Simulation summary

| formula | space group | experimental value | theory | remark | result |
|---|---|---|---|---|---|
| braunite (Mn7SiO12) | - | - | MS2 | - | calculated least direct gap 0.49 eV |
| thallium mercury chloride TlHgCl3 | Pnma | - | optB88-vdW | - | volume 27.8 Å³/atom |
| Al2W3O12 | Pbcn | - | PBE+D3 | D3 may have made this false | volume 15.6 Å³/atom |
| diopside (CaMgSi2O6) | C2/c | a = 9.747, b = 8.932, c = 5.249 Å (powder XRD, on the paper's own axes) | HSEsol | - | lattice constant a 9.704 Å; lattice constant b 8.847 Å; lattice constant c 5.227 Å; cell angle β 106.00 degrees |
| Nb2Cs3AsSe11 | Cc | - | revPBE | - | formation energy -0.75 eV/atom |
| calcite-type VBO3 | R-3c | a = 4.573, c = 14.32 Å (diffraction) | PBE | - | lattice constant c 14.663 Å |
| Fe2Se3O9 | P6_3/m | Fe2Se3O9 (phase not stated): formation enthalpy = -1706.2 kJ/mol (298 K) | r²SCAN+rVV10 | - | formation energy -1.14 eV/atom |
| manganosite (MnO) | - | - | vdW-DF-cx | in its own antiferromagnetic order | magnetic moment 0.00 μB/atom |